Q: What does PET-OMAD-S (machine-learned potential) give for Ir2SbAsS2 [P21, monoclinic] (+2.25% shear, axes [100] and [010])?
A: The E_strain is 2.107 meV atom⁻¹ and the shear stress τ is 1.785 GPa.

Task: estimate the r2SCAN0 result for chalcopyrite ZnGeP2.
Answer: calculated band gap Eg 2.75 eV
Measurements on it find a band gap of 2.0 eV (single crystal, absorption edge and electroreflectance).

Q: What does rMGGAC give for MoPt2 [P6/mmm]?
A: The average DOS within approximately ±0.2 eV of the Fermi level is 0.701 states/eV per atom and the mean magnitude of the group velocity on the Fermi surface is 5.469 10⁵ m/s.

Task: estimate the rVV10 result for C48H20Cl4 [P-1, triclinic] (at 2 gigapascals).
Answer: lowest zone-centre optic mode frequency (negative when imaginary) 44.71 cm-1